Task: estimate the r2SCAN + SOC result for Pb2PdBr6 in P21/c.
Answer: r2SCAN E_g w/ SOC 1.31 eV

Q: What does r2SCAN + SOC give for SnP2O6 in Cc?
A: The r2SCAN E_g w/ SOC is 4.17 eV.

Q: What does r2SCAN + SOC give for the bismuth magnesium palladium oxide Bi2MgPdO6 in P21/c?
A: The r2SCAN E_g w/ SOC is 1.19 eV.

In experiments on Bi1.5In0.5Se3 (alloy, R-3m), the band gap is 0.6 eV (film, optical).
Q: What does r2SCAN + SOC give for the bismuth indium selenide Bi3InSe6 in Cmc21?
A: The r2SCAN E_g w/ SOC is 0.81 eV.

Task: estimate the r2SCAN + SOC result for K2RhAgH6 in P-3m1.
Answer: r2SCAN E_g w/ SOC 2.41 eV

Q: What does r2SCAN + SOC give for the lead zirconium titanium oxide Pb2ZrTiO6 in P4mm?
A: The r2SCAN E_g w/ SOC is 2.62 eV.

Task: estimate the r2SCAN + SOC result for the sodium silver sulfide NaAgS5 in P2/c.
Answer: r2SCAN E_g w/ SOC 1.51 eV

Experiment gives CuRhO2 (3-layer polytype, R-3m) a band gap of 1.9 eV (powder, absorption edge in diffuse reflectance).
Q: What does r2SCAN + SOC give for CuRhO2 in P63/mmc?
A: The r2SCAN E_g w/ SOC is 0.98 eV.

Task: estimate the r2SCAN + SOC result for K3LuF6 in C2/m.
Answer: r2SCAN E_g w/ SOC 5.36 eV

In the lab, InSb (F-43m) shows a band gap of 0.17 eV (zincblende, 300 K).
Task: estimate the r2SCAN + SOC result for zinc-blende InSb in F-43m.
Answer: r2SCAN E_g w/ SOC 0.00 eV

Task: estimate the r2SCAN + SOC result for YInWO6 in P42nm.
Answer: r2SCAN E_g w/ SOC 2.81 eV

Q: What does r2SCAN + SOC give for the sodium lithium lanthanum arsenide NaLi2LaAs2 in P-3m1?
A: The r2SCAN E_g w/ SOC is 0.91 eV.

Measurements on Zn2P2S6 (C2/m) find an optical gap of 3.4 eV.
Q: What does r2SCAN + SOC give for Zn2P2S6 in P-1?
A: The r2SCAN E_g w/ SOC is 3.10 eV.

Task: estimate the r2SCAN + SOC result for C8H24N4P4 in I41/a.
Answer: r2SCAN E_g w/ SOC 4.64 eV

Task: estimate the r2SCAN + SOC result for the barium strontium tin selenide BaSrSn2Se4 in P2/m.
Answer: r2SCAN E_g w/ SOC 1.23 eV

Task: estimate the r2SCAN + SOC result for Cs2Na2B10O17 in C2/c.
Answer: r2SCAN E_g w/ SOC 5.39 eV

Task: estimate the r2SCAN + SOC result for Al2CTe in I-42d.
Answer: r2SCAN E_g w/ SOC 0.97 eV

Task: estimate the r2SCAN + SOC result for Cs3SrCa2F9 in P-3m1.
Answer: r2SCAN E_g w/ SOC 7.73 eV

Experimentally, Li4CdGe2S7 (Cc) has a band gap of 3.6 eV (monoclinic, approximate).
Q: What does r2SCAN + SOC give for Li4CdGe2S7 in Cc?
A: The r2SCAN E_g w/ SOC is 3.09 eV.

Q: What does r2SCAN + SOC give for K3Ca2HgF9 in P-3m1?
A: The r2SCAN E_g w/ SOC is 4.13 eV.

Task: estimate the r2SCAN + SOC result for La2Cd2AsPO2 in P4mm.
Answer: r2SCAN E_g w/ SOC 1.58 eV

Q: What does r2SCAN + SOC give for C22H14O in P-1?
A: The r2SCAN E_g w/ SOC is 2.61 eV.

Task: estimate the r2SCAN + SOC result for Cs2NaSnOF5 in I4mm.
Answer: r2SCAN E_g w/ SOC 3.54 eV

Q: What does r2SCAN + SOC give for CsBiGeO4 in P21/m?
A: The r2SCAN E_g w/ SOC is 3.51 eV.